RbPbCl<sub>3</sub> [R-3, rhombohedral] (-0.8% biaxial strain in the (11-20) plane) was studied in SevenNet-0+D3(BJ) (machine-learned potential), where its strain energy E<sub>s</sub> equals 0.128 meV/atom and its ⟨σ<sub>∥</sub>⟩ (tension positive) equals -0.083 GPa.
Within SCAN+rVV10, CaGa4O7 [C2/c] (+2.4% uniaxial strain along [100]) is found to have a calculated E<sub>gap</sub> of 3.14 eV.
cubic Mg<sub>2</sub>Ge was studied in DFT-HSE06, where its cell volume per atom equals 21.6 Å³ per atom.
Within DFT-PBEsol, Sr<sub>3</sub>CaZr<sub>4</sub>O<sub>12</sub> [P-42m, tetragonal] is found to have a cell volume per atom of 13.6 Å³ per atom.
Within rev-vdW-DF2, MgSn<sub>3</sub>O<sub>4</sub> [I4mm, tetragonal] (+1.2% shear strain between [110] and [001]) is found to have a hole eff. mass (directional harmonic avg.) of 0.921 m_e, a strain energy E<sub>s</sub> of 0.125 meV/atom and a shearing stress of 0.186 GPa.
A sheet of InSe (+1.6% uniaxial strain along a shortest lattice vector, other dimensions held) was studied in vdW-DF-C09, where its CBM depth below vacuum equals 4.45 eV.
NaErTe<sub>2</sub> [R-3m, rhombohedral] was studied in DFT-PBEsol, where its net magnetic moment μ equals 0.70 μB/atom.
Within MACE-MPA-0 (machine-learned potential), W3MoSi8 [Cmmm] is found to have a formation energy from the elements of -0.40 eV atom⁻¹.
Within MACE-MPA-0 (machine-learned potential), CrPt<sub>7</sub> [I4/mmm, tetragonal] (remark: without LO-TO splitting) is found to have a top zone-centre optical mode of 200 cm-1.
Ru<sub>2</sub>NiAl<sub>2</sub> [I4mm, tetragonal] (+2.4% uniaxial strain along [001]) was studied in WC, where its mean density of states in a window of roughly ±0.2 eV centred on E<sub>F</sub> equals 1.137 states/eV per atom.
Within DFT-HSE06, ZnS [P3m1, trigonal] (at 6 GPa) is found to have a cell volume per atom of 18.6 Å³ per atom. In the lab, ZnS (4-layer polytype, P63mc) at ambient pressure shows a volume of 19.81 Å³/atom (diffraction).
Within DFT-PBEsol, KN3 [R-3m] is found to have a ρ of 1.671 g/cc, a ⟨d<sub>NN</sub>⟩ of 1.597 Å, a lattice constant a of 4.157 Å, a length of lattice vector c of 16.16 Å and an average distance from the K site to its 6 nearest neighbors of 2.835 Å. As measured, KN3 (body-centred tetragonal, I4/mcm) has a density of 2.04 g/cm³.
C<sub>4</sub>H<sub>12</sub>F<sub>4</sub>O<sub>2</sub>S<sub>2</sub>Sn<sub>2</sub> [P-1, triclinic] (at 4.5 GPa) was studied in r²SCAN+rVV10, where its conduction-band effective mass equals 1.09 m_e.
Within HSE03, Sn<sub>2</sub>As<sub>2</sub>Se<sub>5</sub> [P-3m1, trigonal] (+4.5% shear strain between [1-100] and [0001]) is found to have a calculated min. direct gap of 0.527 eV.
Mn<sub>5</sub>Ni [Amm2, orthorhombic] was studied in optB88-vdW, where its mean density of states in a window of roughly ±0.2 eV centred on E<sub>F</sub> equals 1.344 states/eV per atom.
HfZr<sub>2</sub>TiTe<sub>8</sub> [P2/m, monoclinic] was studied in HSE06+D3(BJ), where its cell volume per atom equals 27.0 Å³ per atom.
NiCu4S5 [I-4] was studied in DFT-HSE06 (remark: doubtful: it includes the strain energy of another functional's geometry), where its formation energy from the elements equals -0.11 eV atom⁻¹.
Within DFT-HSE06, LiMgPtBi [F-43m, cubic] is found to have a cell volume per atom of 18.2 Å³ per atom.
TiVAl [I4mm, tetragonal] was studied in MACE-MPA-0 (machine-learned potential) (remark: without LO-TO splitting), where its top zone-centre optical mode equals 271 cm-1.
FeMn5 [P4/mmm] was studied in PBEsol+DMFT, where its maximum dynamically screened moment of a d shell in the paramagnetic state equals 0.679 μ_B, its maximum equal-time d-shell moment equals 2.151 μ_B and its QP mass enhancement equals 1.833.
PdAu [R-3m, rhombohedral] (+3% biaxial strain in the (11-20) plane) was studied in EAM (force field), where its strain energy E<sub>s</sub> equals 17.21 meV/atom and its ⟨σ<sub>∥</sub>⟩ (tension positive) equals 5.743 GPa.
MoO<sub>2</sub> [Pa-3, cubic] was studied in DFT-HSE06, where its net magnetic moment μ equals 0.67 μB/atom.
Within HSE06+D3, CH<sub>4</sub>N<sub>2</sub>Te [P2<sub>1</sub>/c, monoclinic] is found to have a cell volume per atom of 15.0 Å³ per atom.
Within DFT (LDA), SrMnNiAs2 [I-4m2] (remark: doubtful) is found to have a cell volume per atom of 17.3 Å³ per atom.